Calculated properties

HISS gives carbon replacing nitrogen (next to 2 In, 2 Sc and 2 Y) in In3Sc4YN8 in C2/m, monoclinic (1 in 16) (remark: doubtful) a calculated widest gap near the Fermi level of 1.334 eV.

GLLB-SC predicts that TiHfGe2O8 in Pmmm, orthorhombic has a calculated widest gap near the Fermi level of 3.298 eV and a calculated gap between filled and empty levels of 3.298 eV.

r2SCAN meta-GGA predicts that Al substituting for C in CdCN2 in R-3m (1 in 16) has a calculated widest gap near the Fermi level of 2.259 eV and a calculated gap between filled and empty levels of 0.000 eV.

SCAN+rVV10 gives arsenic replacing selenium (site 4 of 4) in a sheet of Sn2ZrS2Se4 (1 in 12) a calculated widest gap near the Fermi level of 0.525 eV and a calculated gap between filled and empty levels of 0.000 eV.

HSE06 hybrid DFT predicts that Ti substituting for V in MgV2O6 in C2/m (1 in 12) (remark: doubtful: a label or description may not fit the structure that was computed) has a calculated widest gap near the Fermi level of 2.455 eV.

When undoped Tl6SI4 (P4/mnc) is measured, the band gap is 2.04 eV (direct). HSE06 hybrid DFT gives bromine replacing iodine in Tl6SI4 in P4/mnc, tetragonal (1 in 16) a calculated widest gap near the Fermi level of 2.247 eV and a calculated gap between filled and empty levels of 2.247 eV.

r2SCAN+rVV10 predicts that scandium replacing calcium (8-fold site) in NiCa4O6 in R-3c, rhombohedral (6.25% Sc) (remark: doubtful: the result may have an error that comes from the set-up or the analysis) has a calculated widest gap near the Fermi level of 0.959 eV.

HSE06 hybrid DFT gives a neutral hydrogen interstitial defect in PbLaSbO6 in P312, trigonal (27-atom cell) a calculated widest gap near the Fermi level of 1.899 eV, a calculated gap between filled and empty levels of 0.775 eV, a net spin moment of the cell of 1 μB and a largest spin moment on one atom of 0.212 μB.

r2SCANh gives niobium replacing tellurium in CuBa2TeO6 in I4/mmm, tetragonal (1 in 4) a calculated widest gap near the Fermi level of 0.954 eV, a calculated gap between filled and empty levels of 0.000 eV, a net spin moment of the cell of 5 μB and a largest spin moment on one atom of 0.888 μB.

When GdKS2 (R-3m) is measured, the optical gap is 3.76 eV (at room temperature, from photoluminescence excitation spectra, on an Eu-doped single crystal). PBEsol+U predicts that GdKS2 in R-3m, rhombohedral has a calculated widest gap near the Fermi level of 1.929 eV and a calculated gap between filled and empty levels of 1.929 eV.

DSH predicts that HfGeO4 in I41/a has a calculated widest gap near the Fermi level of 7.437 eV and a calculated gap between filled and empty levels of 7.437 eV.

GW (G0W0@PBEsol) predicts that neutral interstitial sulfur in ordered Cd0.5Zn0.5S in P-4m2, tetragonal (32-atom cell) has a calculated widest gap near the Fermi level of 1.914 eV and a calculated gap between filled and empty levels of 1.914 eV.